DFT results

Q: What does PBE give for PdIr$_{3}$GeSi in #51 (at 6 GPa)?
A: The volume per atom is 14 Å³ per atom.

Task: estimate the SevenNet-l3i5 (machine-learned potential) result for zinc(II) oxide (ZnO) in #136 (-1% uniaxial strain along [001]).
Answer: volume per atom 13 Å³ per atom
Experimentally, unstrained ZnO (P63mc) has a volume of 11.90 Å³/atom (293 K, diffraction).

Task: estimate the PBEsol result for TaWO$_{4}$ in #65.
Answer: volume per atom 11 Å³ per atom

Task: estimate the PBE result for Na$_{3}$WN$_{3}$ in #9 (+0.5% biaxial strain in the (010) plane).
Answer: volume per atom 16 Å³ per atom
Experiment gives unstrained Na3WN3 (Cc) a volume of 15.37 Å³/atom (293 K, diffraction).

Task: estimate the rigid-ion Morse (force field) result for MgAl$_{2}$ZrO$_{6}$ in #155.
Answer: volume per atom 10 Å³ per atom

Q: What does PET-OMat-S+D3(BJ) (machine-learned potential) give for NbVO$_{5}$ in #8?
A: The volume per atom is 14 Å³ per atom.

Task: estimate the SevenNet-0 (machine-learned potential) result for YTlO$_{3}$ in #155.
Answer: volume per atom 15 Å³ per atom

Q: What does vdW-DF-C09 give for ZrSnTe$_{4}$ in #164?
A: The volume per atom is 31 Å³ per atom.